(CS2)(S12) (R-3m): theory against experiment

Volume. Measurements give 25.30 Å³/atom (diffraction). Calculations give 24.46 Å³/atom with vdW-DF-cx, 24.77 Å³/atom with HSE06+D3(BJ), 25.82 Å³/atom with r²SCAN+D3(BJ)-ATM, 24.27 Å³/atom with SevenNet-l3i5+D3(BJ) (machine-learned potential), 25.26 Å³/atom with SevenNet-0+D3(BJ) (machine-learned potential), 25.66 Å³/atom with r²SCAN+D4, 25.02 Å³/atom with rev-vdW-DF2, 27.9 Å³/atom with HSE06+D3, 22.42 Å³/atom with DFT-LDA, 25.36 Å³/atom with r²SCAN+rVV10, 25.67 Å³/atom with PET-MAD-S 1.6+D3(BJ) (machine-learned potential), 22.58 Å³/atom with PET-OMAD-S+D3(BJ) (machine-learned potential), 23.57 Å³/atom with PBEsol+D3 and 22.26 Å³/atom with PBEsol+D3(BJ).

Lattice constant c. Experiment gives 11.551 Å (diffraction). Calculations give 11.88 Å with HSE06+D3 and 11.54 Å with r²SCAN+D3(BJ).

Lattice constant a. Measurements give 10.668 Å (diffraction). Calculations give 10.73 Å with r²SCAN+D3(BJ) and 11.05 Å with HSE06+D3.